DFT results

Within GFN1-xTB (tight binding), α-bismuth selenide (+3% [11̄00] uniaxial strain) is found to have a volume of 25.9 Å³ per atom. Experimentally, unstrained Bi2Se3 (R-3m) has a volume of 28.38 Å³/atom (diffraction). HfZrTiNi₄As₃P (space group Pm) was studied in MACE-MPA-0 (machine-learned potential), where its volume equals 15.4 Å³ per atom. Within MACE-MPA-0 (machine-learned potential), K₂MnCl₄Br₂ (space group I4/mmm) (-1.2% [001] uniaxial strain) is found to have a volume of 29.0 Å³ per atom. Ga₅Al₃Se₇S (space group P3m1) (under 1 GPa pressure) was studied in rev-vdW-DF2, where its volume equals 23.8 Å³ per atom. Pb₃ZnSnS₅ (lead zinc tin sulfide) (space group R3m) was studied in MACE-MPA-0 (machine-learned potential), where its volume equals 25.4 Å³ per atom. Within r²SCAN+D3(BJ), indium monoselenide (InSe) (space group C2/m) (-2% [100] uniaxial strain) (remark: doubtful: it relaxed to a cell whose proportions differ from the given one's by over 8%) is found to have a volume of 27.1 Å³ per atom. Within PET-OMAD-S (machine-learned potential), CuCdHgGaS₄ (space group I4̄) is found to have a volume of 21.4 Å³ per atom. Within LAK, alpha-TeO2 (space group P41212) (+2% biaxial strain in the (001) plane) is found to have a volume of 16.0 Å³ per atom. In the lab, unstrained TeO2 (P41212) shows a volume of 14.66 Å³/atom (diffraction). Within SevenNet-l3i5+D3(BJ) (machine-learned potential), InGaAl₆Sb₈ (indium gallium aluminum antimonide) (space group Cm) is found to have a volume of 29.7 Å³ per atom. Within PET-OMAD-S (machine-learned potential), the Co-In compound CoIn₂ (space group Cmc2₁) (under 7.5 GPa pressure) is found to have a volume of 18.3 Å³ per atom. As measured, CoIn2 (Fddd) at ambient pressure has a volume of 18.46 Å³/atom (diffraction). ScIn2SiSe2 (space group C2/c) (at 1 GPa) was studied in CHGNet 0.3.0 (machine-learned potential), where its volume equals 23.6 Å³ per atom. Fe2Co2Cu5Au3 (space group Cm) (-1.5% biaxial strain in the (001) plane) was studied in DFT (r2SCAN), where its volume equals 13.1 Å³ per atom. Within DFT (PBEsol), La2Pt4InCd3 (space group P-4m2) is found to have a volume of 21.6 Å³ per atom. Within SevenNet-l3i5 (machine-learned potential), the Pd-Sn compound Pd₂Sn₃ (space group P6₃/mmc) (-4.5% biaxial strain parallel to (101̄0)) is found to have a volume of 21.9 Å³ per atom. MgLa₂SnO₆ (magnesium lanthanum tin oxide) (space group R3̄) was studied in PET-OMat-S (machine-learned potential), where its volume equals 13.3 Å³ per atom. Within MACE-MPA-0+D3(BJ) (machine-learned potential), BiSb₃P₄Te₄ (space group P1) is found to have a volume of 28.2 Å³ per atom.